| Crystal | Space group | Case | Theory | V/N [Å^3/atom] | experiment |
|---|---|---|---|---|---|
| Al2TeS4 | C2/m | - | r2SCAN+D3(BJ) | 23.3 | - |
| Ba2Rh2Ga | R-3m | - | SevenNet-0 (machine-learned potential) | 35.0 | - |
| Mg2Pb2SnS5 | R3m | under uniaxial strain of -2.4% in the [0001] direction | r2SCAN | 22.4 | - |
| Y2PtAu | P4/mmm | - | TM | 21.7 | - |
| BaCa4Zn | P4/mmm | - | HSE12s | 41.3 | - |
| ordered Cs0.5K0.5CdCl2Br | I4/mmm | - | r2SCAN | 30.2 | - |
| Mg3HfTi2Ir3Al3 | Imm2 | - | PBEsol | 15.3 | - |
| omega-phase zirconium | - | - | LDA | 21.6 | Zr (Im-3m): volume = 23.72 Å³/atom (diffraction) |
| SrCa2Sb2 | P-3m1 | - | PBEsol | 35.0 | - |
| D019 YMg3 | P63/mmc | - | MS0 | 25.1 | - |
| ordered Sr0.5Ca1.5Ag3In | R3m | - | optB88-vdW | 23.5 | - |
| YHfTiIr2 | F222 | - | r2SCAN | 20.5 | - |
| ordered Ga0.75Al0.25P0.25As0.75 | Amm2 | (001) biaxial strain, ε = +1.5% | LAK | 23.4 | - |
| Ag2SiS3 | Cmc2_1 | - | MS1 | 21.5 | - |
| beryllium selenide | P4/nmm | under uniaxial strain of -0.5% in the [100] direction | r2SCAN+D3(BJ) | 18.4 | - |
| HfIr3 | Pm-3m | - | SCAN | 14.7 | volume = 15.13 Å³/atom (diffraction) |